First-principles data

We ran PBEsol on Li2PbSi [P63/mmc, no. 194] (at 1 GPa) and found that its lattice constant a is 4.808 Å, its lattice constant c is 8.418 Å, its density is 4.911 g/cm³, its mean distance to the nearest neighbour is 2.762 Å, its shortest distance from Si to its first shell of neighbours is 2.776 Å and its longest distance from Si to its first shell of neighbours is 3.097 Å.
We ran rigid-ion Morse (force field) on MgZn2O3 [Cm, no. 8] (Cm order with 44% unlike pairs) and found that its volume is 11.8 Å³/atom.
When Y3Sc4N7 [C2/m, no. 12] is calculated with PBE, the shortest distance from Y to its first shell of neighbours is 2.315 Å and the longest distance from Y to its first shell of neighbours is 2.432 Å.
When Co [Fm-3m] is calculated with RPBE, the density of states within about 0.2 eV of the Fermi level is 1.194 states/eV per atom, the mean Fermi velocity is 3.686 10⁵ m/s, the spin polarisation near the Fermi level is -73.95 % and the largest spin moment on one atom is 1.775 μB. In the lab, Co (cubic close-packed (fcc), nanocrystalline, Fm-3m) shows an ordered moment of 1.8 μB (film, 21.6 nm, for Co, 300 K, SQUID magnetometry).
We ran r2SCAN on CaMn2Si2O8 [P1, no. 1] and found that its largest spin moment on one atom is 3.730 μB.
When Th2Cu [I4/mcm, no. 140] is calculated with r2SCAN+SOC, the density of states within about 0.2 eV of the Fermi level is 1.075 states/eV per atom.
We ran PBE on MnFe3B4 [Pm, no. 6] (+2% biaxial strain in the (001) plane, other dimensions held) and found that its net moment is 0.69 μB/atom.
When LaPbPI2 [P-6m2, no. 187] is calculated with r2SCAN+rVV10, the density is 4.567 g/cm³, the mean distance to the nearest neighbour is 3.100 Å, the lattice constant a is 4.701 Å, the lattice constant c is 11.99 Å and the mean distance from the La site to its 3 nearest neighbours is 2.714 Å.
We ran PBE+U on Cs2MnNiF6 [R3m, no. 160] and found that its lattice constant a is 6.286 Å and its lattice constant c is 30.41 Å.
When Na2FBr [Pmmn] is calculated with PBE, the calculated smallest direct gap is 3.258 eV.
When Ta2Se5 [I4/mmm, no. 139] is calculated with r2SCAN+rVV10 (remark: doubtful: it includes the strain energy of another functional's geometry), the energy of formation is -0.26 eV/atom.
When In4P3As [Amm2, no. 38] is calculated with PBEsol, the transverse speed of sound in a polycrystal is 2.483 km/s and the elastic Debye temperature is 278.2 K.